Simulation summary

compound & space group & system & measured & theory & result \\
\hline
tetragonal UPd2Si2 & I4/mmm & +3.6% equibiaxial strain in (001) & unstrained UPd2Si2 (I4/mmm): ordered moment 2.3 μB (for U) & LDA (VWN) & density of states within about 0.4 eV of the Fermi level 1.638 states/eV per atom; largest spin moment on one atom 1.879 μB \\
Y$_5$Ge$_2$O$_{12}$ & C2/m, no. 12 & under uniaxial strain of -3.6% in the [100] direction & - & PBEsol & density of states within about 0.4 eV of the Fermi level 0.675 states/eV per atom; energy relative to the unstrained cell 11.08 meV/atom; uniaxial stress, positive in tension -7.710 GPa \\